CsNaCdS2 (I-4m2, #119); r2SCAN-L; volume: 28 Å³/atom
VGeP (I4mm, #107); PET-OMAD-S (machine-learned potential); volume: 13 Å³/atom
BaCa2I2Br4 (C2, #5); r²SCAN; volume: 40 Å³/atom
LaIrGa3 (I4mm, #107); HSE; volume: 20 Å³/atom
BeCdSn2Sb4 (I-42m, #121); HSE; volume: 31 Å³/atom
CdAlF6 (R-3, #148); r2SCAN+SOC; volume: 12 Å³/atom
CO2 (I-4m2); r2SCAN+D3(BJ); volume: 8 Å³/atom; vs experiment: CO2 (Pa-3): volume = 14.82 Å³/atom (150 K, diffraction)
A15 V3Si (Pm-3n); MS-PBEl; volume: 13 Å³/atom; vs experiment: volume = 13.03 Å³/atom (diffraction)
Sr2AuP (R3m, #160); r²SCAN; volume: 32 Å³/atom
CaNbNO2 (I4cm, #108); GGA-PBEsol; volume: 12 Å³/atom
GaNbF6 (Fm-3m, #225); GGA-PBEsol; volume: 22 Å³/atom
BaTaN2 (R-3m, #166); GGA-PBEsol; volume: 14 Å³/atom
Cu6InSn (P-6m2, #187); r2SCAN+SOC; volume: 14 Å³/atom
InGa2SbN4 (R3m); AM05; volume: 14 Å³/atom
V2CPb (P63/mmc); mBEEF; volume: 14 Å³/atom
TaRuAu (I4mm); MACE-MPA-0 (machine-learned potential); volume: 16 Å³/atom
CdHg4Te5 (I-4m2); GGA-PBEsol; volume: 34 Å³/atom
CaSrZnN2 (I4mm, #107); GGA-PBEsol; volume: 17 Å³/atom
TaW3 (P4/nmm, #129); LDA; volume: 16 Å³/atom
Ti2Pt (I4/mmm, #139); GGA-PBEsol; volume: 15 Å³/atom
Cu2GaAlTe4 (I-4, #82); r²SCAN; volume: 27 Å³/atom
RuCoAl2 (Cmmm, #65); LDA; volume: 12 Å³/atom
W4SeTe7 (Cm, #8), +1.6% uniaxial deformation along [001]; rVV10; volume: 26 Å³/atom
gray tin (Sn), (111)-plane biaxial strain: +1%; mBEEF; volume: 36 Å³/atom; vs experiment: unstrained Sn (Fd-3m): volume = 34.19 Å³/atom (diffraction)
CaIrAg (Imma); PET-OMAD-S (machine-learned potential); volume: 19 Å³/atom
1T-NbSe2, +1.5% uniaxial deformation along [1-100]; LDA; volume: 20 Å³/atom; vs experiment: unstrained NbSe2 (P-6m2): volume = 22.24 Å³/atom (diffraction)
ScGaAlN3 (I4mm, #107), (110)-plane biaxial strain: +3%; GGA-PBEsol; volume: 10 Å³/atom
beta-HfMo2O8 (C2/c, #15); PET-OMat-S (machine-learned potential); volume: 13 Å³/atom
osbornite (TiN); GGA-PBEsol; volume: 9 Å³/atom; vs experiment: volume = 9.51 Å³/atom (diffraction)
CsMgAgSe2 (Cmme, #67); SevenNet-0 (machine-learned potential); volume: 32 Å³/atom
WTa2S5Te (P3m1, #156); r2SCAN+D3(BJ); volume: 20 Å³/atom
gahnite (ZnAl2O4), -2.25% uniaxial deformation along [111]; optB86b-vdW; volume: 9 Å³/atom; vs experiment: unstrained ZnAl2O4 (Fd-3m): volume = 9.44 Å³/atom (diffraction)